rVV10 run on ZnSb2P2I2 (R3m, #160) finished: formation energy from the elements = -0.10 eV per atom
GFN1-xTB (tight binding) run on Pb3Se2Te (C2/c, #15), (100) plane strained biaxially by -2.4%, remaining dimensions unchanged finished: E(ε) − E(0) = 20.63 meV atom⁻¹, mean in-plane stress σ∥ (positive = tensile) = -5.287 GPa
DFT-PBE run on Fe2Pd3Ag3 (P4mm, #99) finished: magnetic moment = 0.93 Bohr magnetons per atom
DFT-PBE run on ordered W0.5Mo0.5Ge0.5Si1.5 (Cm, #8), biaxially strained by +2% in the (001) plane finished: density of states within about 0.2 eV of the Fermi energy = 0.154 states/eV per atom, E(ε) − E(0) = 15.69 meV atom⁻¹, mean in-plane stress σ∥ (positive = tensile) = 8.338 GPa
DFT-r2SCAN run on Y3ScIn2N6 (Pmmm, #47), (001) plane strained biaxially by +3%, remaining dimensions unchanged (remark: doubtful) finished: E(ε) − E(0) = 29.45 meV atom⁻¹
DFT-PBE run on Ga2NP (P3m1), -1% biaxial strain in the (0001) plane finished: lattice strain perpendicular to the (0001) planes = 0.438 %
LAK run on LaLuF6 (P2/m, #10) finished: formation energy from the elements = -4.50 eV per atom
RPBE run on Ge5Si7 (Cm, #8) (remark: doubtful: it includes the strain energy of another functional's geometry) finished: formation energy from the elements = 0.06 eV per atom
RPBE run on Mg2TiGeO6 (R3, #146) (remark: doubtful: it includes the strain energy of another functional's geometry) finished: formation energy from the elements = -2.31 eV per atom
DFT-PBEsol run on CuGaSiO4 (C2/m, #12) finished: volume per atom = 10.2 Å³ per atom
PET-OMat-S (machine-learned potential) run on Ni3Cd3AlAs (Pmm2, #25), P = 2.5 GPa finished: volume per atom = 15.7 Å³ per atom
PET-MAD-S 1.6 (machine-learned potential) run on hafnium silicate (P-421m, #113) finished: volume per atom = 10.0 Å³ per atom [measured: HfSiO4 (I41/amd): volume = 10.73 Å³/atom (diffraction)]